Calculated properties

With r2SCAN+rVV10, we obtain for K2CoS2 (space group Ibam) a largest atomic magnetic moment of 2.24 μB, a volume magnetization μ_0M of 0.00 T and a FM stabilisation energy against the most favourable competing order of -115 meV per magnetic atom.
Calculations on Cs3MnS4 (space group I-43m, cubic) with DFT (PBE) yield a largest atomic magnetic moment of 1.62 μB, a volume magnetization μ_0M of 0.00 T and a FM stabilisation energy against the most favourable competing order of -4 meV per magnetic atom.
With hybrid DFT (HSE06), we obtain for LuMgV2O6 (space group P1, triclinic) a largest atomic magnetic moment of 1.46 μB, a volume magnetization μ_0M of 0.33 T and a FM stabilisation energy against the most favourable competing order of 0.0 meV per magnetic atom.
With r2SCAN+U+rVV10, we obtain for HgFeI4 (space group I222) a largest atomic magnetic moment of 3.59 μB, a volume magnetization μ_0M of 0.00 T and a FM stabilisation energy against the most favourable competing order of -1 meV per magnetic atom.
Calculations on Rb3GdCl6 (space group P21/c) with r2SCAN+rVV10 (remark: the magnetic order is undecided) yield a largest atomic magnetic moment of 6.94 μB, a volume magnetization μ_0M of 0.24 T and a FM stabilisation energy against the most favourable competing order of 0.0 meV per magnetic atom.
Calculations on LiMnRe3O12 (space group R3, rhombohedral) with r2SCAN+U yield a largest atomic magnetic moment of 4.20 μB, a volume magnetization μ_0M of 0.00 T and a FM stabilisation energy against the most favourable competing order of -4 meV per magnetic atom.
Calculations on NiSnO3 (space group R-3, rhombohedral) with r2SCAN+U yield a largest atomic magnetic moment of 1.71 μB, a volume magnetization μ_0M of 0.00 T and a FM stabilisation energy against the most favourable competing order of -2 meV per magnetic atom.
With r2SCAN+rVV10, we obtain for Eu3SnO (space group Pm-3m) a largest atomic magnetic moment of 6.66 μB, a volume magnetization μ_0M of 1.99 T, an absolute DOS spin polarization at E_F of 97 % and a FM stabilisation energy against the most favourable competing order of 30 meV per magnetic atom.
With r2SCAN+rVV10, we obtain for Eu2CoO4 (space group I4/mmm, tetragonal) a largest atomic magnetic moment of 6.29 μB, a volume magnetization μ_0M of 1.81 T, an absolute DOS spin polarization at E_F of 98 % and a FM stabilisation energy against the most favourable competing order of 5 meV per magnetic atom.
Calculations on ZrMn2Pt3Sb3 (space group Imm2, orthorhombic) with DFT (r2SCAN) yield a largest atomic magnetic moment of 4.26 μB, a volume magnetization μ_0M of 0.56 T, an absolute DOS spin polarization at E_F of 97 % and a FM stabilisation energy against the most favourable competing order of 42 meV per magnetic atom.
With DFT (PBEsol), we obtain for LiCrPb6S2 (space group P3m1, trigonal) a largest atomic magnetic moment of 2.49 μB, a volume magnetization μ_0M of 0.00 T, an absolute DOS spin polarization at E_F of 0.0 % and a FM stabilisation energy against the most favourable competing order of -8 meV per magnetic atom.
With DFT (r2SCAN), we obtain for GdScGe (space group Pnma, orthorhombic) a largest atomic magnetic moment of 7.44 μB, a volume magnetization μ_0M of 1.48 T, an absolute DOS spin polarization at E_F of 67 % and a FM stabilisation energy against the most favourable competing order of 72 meV per magnetic atom. As measured, GdScGe (I4/mmm) has a saturation moment per atom of 2.333 μB (approximate).
With r2SCAN+U+rVV10, we obtain for Fe2OBr4 (space group C2/m, monoclinic) a largest atomic magnetic moment of 3.49 μB, a volume magnetization μ_0M of 0.00 T and a FM stabilisation energy against the most favourable competing order of -210 meV per magnetic atom.
Calculations on CeRh2Si2 (space group I4/mmm) with DFT (PBE) yield a largest atomic magnetic moment of 0.52 μB, a volume magnetization μ_0M of 0.08 T, an absolute DOS spin polarization at E_F of 37 % and a FM stabilisation energy against the most favourable competing order of 6 meV per magnetic atom. As measured, it has an ordered moment of 1.8 μB (for Ce).
With HSE06+D3, we obtain for Cr2CCl2 (space group P-3m1, trigonal) a largest atomic magnetic moment of 2.53 μB and a volume magnetization μ_0M of 0.00 T.
Calculations on CoMn2F6 (space group P-1) with r2SCAN+U yield a largest atomic magnetic moment of 4.24 μB, a volume magnetization μ_0M of 0.72 T and a FM stabilisation energy against the most favourable competing order of -18 meV per magnetic atom.